Calculated properties

NbPtS<sub>2</sub>Se<sub>2</sub> (P3m1, No. 156) / r2SCAN+D3(BJ) (remark: without LO-TO splitting) / highest-frequency Γ mode without LO–TO splitting: 360 cm^-1
Pb<sub>2</sub>HfSnO<sub>6</sub> (P4/mmm, No. 123), at 5 GPa / SevenNet-0 (machine-learned potential) (remark: without LO-TO splitting) / highest-frequency Γ mode without LO–TO splitting: 762 cm^-1
CSi<sub>3</sub> (P-4m2, No. 115), at 6 GPa / PET-OMAD-S (machine-learned potential) (remark: without LO-TO splitting) / highest-frequency Γ mode without LO–TO splitting: 708 cm^-1
In<sub>2</sub>SeS (P-3m1, No. 164), -1.5% biaxial strain in the (0001) plane / PET-OMAD-S+D3(BJ) (machine-learned potential) (remark: without LO-TO splitting) / highest-frequency Γ mode without LO–TO splitting: 298 cm^-1
TiVGe<sub>2</sub> (Pmm2, No. 25) / SevenNet-0 (machine-learned potential) (remark: doubtful: it relaxed to a cell whose proportions differ from the given one's by over 8%; without LO-TO splitting) / highest-frequency Γ mode without LO–TO splitting: 285 cm^-1
SrCaSn<sub>2</sub>O<sub>6</sub> (I-42m, No. 121) / DFT-PBE (remark: without LO-TO splitting) / highest-frequency Γ mode without LO–TO splitting: 716 cm^-1
Cd<sub>3</sub>F<sub>2</sub>Br<sub>2</sub>Cl<sub>2</sub> (Fmmm, No. 69), +2% uniaxial strain along [010] / DFT-PBEsol (remark: without LO-TO splitting) / highest-frequency Γ mode without LO–TO splitting: 484 cm^-1
3C-SiC (F-43m), +3% biaxial strain in the (001) plane, other dimensions held / DFT-PBEsol (remark: without LO-TO splitting) / highest-frequency Γ mode without LO–TO splitting: 738 cm^-1 [experiment: unstrained SiC (3C (zinc blende), F-43m): highest zone-centre phonon = 797.5 cm⁻¹ (292 K, FTIR reflectance)]